Computed values

* Ag5Al2 in #139: MS0 (remark: doubtful: it includes the strain energy of another functional's geometry) formation energy -0.15 eV per atom
* Hf3TiN2 in #38: HSE06 computed band gap 0.00 eV
* Mn4AgC2As in #187: PET-OMat-S (machine-learned potential) formation energy -0.03 eV per atom
* PdSnSe4 in #12, starting from the C2/m structure: HSE06 (remark: doubtful: it includes the strain energy of another functional's geometry) formation energy -0.35 eV per atom
* 75R-SiC in #160: HSE06 computed smallest direct gap 4.095 eV; vs experiment: SiC (cubic, F-43m): smallest direct gap = 6.0 eV (300 K)
* Na2LiPSe4 in #82: PBEsol hole mass (harmonic mean over directions) 0.871 m_e, median energy of the optical transitions 5.056 eV
* Ti2IrAl5 in C2/m: PBEsol formation energy -0.41 eV per atom
* Mn4Fe3Ni in #69: r2SCAN (remark: doubtful: it includes the strain energy of another functional's geometry) formation energy 0.22 eV per atom
* Mn6Co7 in #166: SevenNet-l3i5 (machine-learned potential) (remark: without LO-TO splitting) highest zone-center phonon 481 cm⁻¹
* TiRhCo2 in #123: HSE06 (remark: doubtful: it includes the strain energy of another functional's geometry) formation energy -0.11 eV per atom
* Ca4GaTaO8 in #65: MACE-MPA-0 (machine-learned potential) (remark: without LO-TO splitting) highest zone-center phonon 867 cm⁻¹
* RbVBr3 in #194: PET-OMat-S (machine-learned potential) volume 32.5 Å³ per atom; vs experiment: volume = 29.85 Å³/atom (diffraction)